DFT results

Task: estimate the PBEsol result for GaAl₃BP₅ [R3m].
Answer: hole effective mass (harmonic mean over directions) 0.315 m_0

Q: What does PBEsol give for CaLaAgSeTe₂ [Cmcm] (lattice fixed to that of SrLaAgSeTe₂)?
A: The lowest optical phonon frequency at Γ (imaginary shown as negative) is 38.58 cm^-1.

Q: What does SCAN give for chalcopyrite BeSiN₂?
A: The formation energy per atom is -1.46 eV per atom.

Task: estimate the PBEsol result for WNi₂Cu [P4/mmm].
Answer: elastic stiffness constant C13 198.1 GPa, elastic stiffness constant C33 257.0 GPa, elastic stiffness constant C44 152.8 GPa, free-carrier plasma energy averaged over all directions 5.533 eV, basal-plane Drude plasma energy ħω_p 5.740 eV and c-axis Drude plasma frequency 5.093 eV

Q: What does HSE06 give for CuHg₂GaTe₃S [Cm] ((001)-plane biaxial strain: +1.2%)?
A: The theoretical lowest direct bandgap is 0.685 eV, the total energy per atom referenced to zero strain is 1.328 meV per atom and the avg. in-plane stress (+ = tension) is 0.610 GPa.

Q: What does r2SCAN give for Ta₃Ag [Pm3̄n]?
A: The atomic volume is 17.8 Å³/atom.

Q: What does PBEsol give for TaNi₂ [Cmmm] (remark: without LO-TO splitting)?
A: The highest-frequency Γ mode without LO–TO splitting is 236 cm^-1.

Task: estimate the evGW0@r2SCAN result for NaPt2S3 [R-3m].
Answer: theoretical lowest direct bandgap 2.095 eV

Q: What does MACE-MPA-0 (machine-learned potential) give for ScInSe₂ [P6₃/mmc] (lattice fixed to that of ScInS₂) (remark: without LO-TO splitting)?
A: The highest-frequency Γ mode without LO–TO splitting is 285 cm^-1.

Q: What does HSE06 give for NaIrTe2 [P63/mmc] (+1.5% biaxial strain in the (0001) plane)?
A: The unit-cell parameter a is 4.084 Å, the lattice constant c is 14.62 Å, the mass density is 7.396 g/cc, the mean nearest-neighbour distance is 2.851 Å, the shortest Na–neighbor distance in the first coordination shell is 3.339 Å and the distance from Na to its farthest first-shell neighbor is 3.339 Å.

Task: estimate the r2SCAN result for Na₂TlGaSe₆ [Cm] (remark: without LO-TO splitting).
Answer: highest-frequency Γ mode without LO–TO splitting 217 cm^-1

Task: estimate the PBEsol+DMFT result for TiF [R3̄m] ((0001)-plane biaxial strain: -1%).
Answer: largest local d moment surviving at long times in the paramagnet 0.059 μ_B, largest instantaneous d-shell magnetic moment 1.552 μ_B and mass enhancement factor 1.242

Task: estimate the SevenNet-l3i5 (machine-learned potential) result for BaHfRhP₂ [F222].
Answer: atomic volume 22.3 Å³/atom

Task: estimate the optB88-vdW result for Cs₃TaS₂Se₂ [Fmm2] (+2% biaxial strain parallel to (001), zero out-of-plane strain).
Answer: theoretical VBM–CBM gap 2.50 eV

Task: estimate the evGW0@r2SCAN result for InAlSb2 [P3m1] (-0.75% biaxial strain in the (0001) plane).
Answer: theoretical lowest direct bandgap 1.272 eV

Q: What does LDA give for Rb2AuBi [Cmcm]?
A: The bulk modulus B0 is 21 GPa.

Q: What does r2SCAN give for BaGeP₂S₈ [C2/m]?
A: The formation energy per atom is -0.60 eV per atom.

Task: estimate the HSE12s result for Fe₂Ni₂In [R3̄m].
Answer: theoretical VBM–CBM gap 0.00 eV

Task: estimate the HSE06 result for RuNiGaMg [Pmmm].
Answer: lowest optical phonon frequency at Γ (imaginary shown as negative) 141.6 cm^-1

Task: estimate the SG4 result for ZrTa2C2 [Immm].
Answer: atomic volume 13.7 Å³/atom

Task: estimate the r2SCAN result for Ba₄N₂HI [R3̄m] ([0001] axis strained by +2.25%, remaining dimensions unchanged).
Answer: mean nearest-neighbour distance 2.949 Å, shortest I–neighbor distance in the first coordination shell 3.680 Å and distance from I to its farthest first-shell neighbor 3.680 Å

Q: What does PBEsol give for Pd₅Ge [R32]?
A: The lowest optical phonon frequency at Γ (imaginary shown as negative) is 38.20 cm^-1.

Q: What does r2SCAN give for ZrMo₃C₄ [I4/mmm]?
A: The D(E) averaged from about 0.2 eV below to about 0.2 eV above EF is 0.541 states/eV per atom.

Q: What does SevenNet-l3i5 (machine-learned potential) give for Cd₃In₃P₃Se₂S [Cm] (P = 1.5 GPa) (remark: without LO-TO splitting)?
A: The highest-frequency Γ mode without LO–TO splitting is 324 cm^-1.

As measured, Hf3N4 (I-43d) has a volume of 10.75 Å³/atom (diffraction).
Q: What does SevenNet-0 (machine-learned potential) give for Hf3N4 [Fd-3m]?
A: The atomic volume is 13.3 Å³/atom.

Q: What does PBEsol give for MnCoNiZn [F4̄3m]?
A: The formation energy per atom is -0.08 eV per atom.

Task: estimate the HSE06+D3(BJ) result for Al₄Se₃S₃ [Cm] (uniaxial [001] strain of +1%) (remark: without LO-TO splitting).
Answer: highest-frequency Γ mode without LO–TO splitting 525 cm^-1

Task: estimate the r2SCAN+D3(BJ) result for ZrTi₃Te₈ [R3̄m] ([11̄00] axis strained by -1.5%, remaining dimensions unchanged).
Answer: mean nearest-neighbour distance 2.777 Å, shortest Te–neighbor distance in the first coordination shell 2.763 Å and distance from Te to its farthest first-shell neighbor 2.861 Å

Task: estimate the LDA result for Hf₂NbGe [P4/mmm].
Answer: D(E) averaged from about 0.2 eV below to about 0.2 eV above EF 0.702 states/eV per atom and Fermi-surface average of vF 3.735 10⁵ m/s

Task: estimate the HSE06 result for HfZr2GeO8 [P2/m].
Answer: formation energy per atom -3.12 eV per atom

Q: What does PBEsol give for MgZnCd5Te7 [Cm]?
A: The formation energy per atom is -0.44 eV per atom.

Task: estimate the SCAN result for CoPd₂Si₆ [P3̄m1] (lattice fixed to that of CoNi₂Si₆).
Answer: theoretical VBM–CBM gap 0.00 eV